Calculated properties

With r²SCAN, we obtain for NiSi9 (P-3m1) a volume of 18.1 Å³ per atom.

With r2SCAN+rVV10, we obtain for ScPd3 (Fm-3m) a volume of 15.8 Å³ per atom. When ScPd3 (Pm-3m) is measured, the volume is 15.50 Å³/atom (diffraction).

Calculations on SnSiS3 (C2/m) with rev-vdW-DF2 yield a volume of 23.9 Å³ per atom.

Calculations on ZrSnN2 (R3m) with r2SCAN+rVV10 yield a volume of 15.8 Å³ per atom.

With r2SCAN+U, we obtain for CuCoF3 (Pmma) a volume of 13.1 Å³ per atom.

With r²SCAN, we obtain for Sr2Y2CP2 (R-3m) a volume of 27.6 Å³ per atom.

With r2SCAN+rVV10, we obtain for LaBiZnO4 (P212121) a volume of 15.2 Å³ per atom.

Calculations on Hf2Ni9Ge (P4/mmm) with PBEsol yield a volume of 11.9 Å³ per atom.

With r²SCAN, we obtain for TmCrGe (P-6) a volume of 19.5 Å³ per atom.

Calculations on Ni3CoFeRuO8 (R3m) with r2SCAN+U yield a volume of 10.6 Å³ per atom.

Calculations on V2As2O7 (I41md) with r2SCAN+U yield a volume of 14.8 Å³ per atom.

With r²SCAN, we obtain for ZrSn2O4 (I4/mmm) a volume of 14.8 Å³ per atom.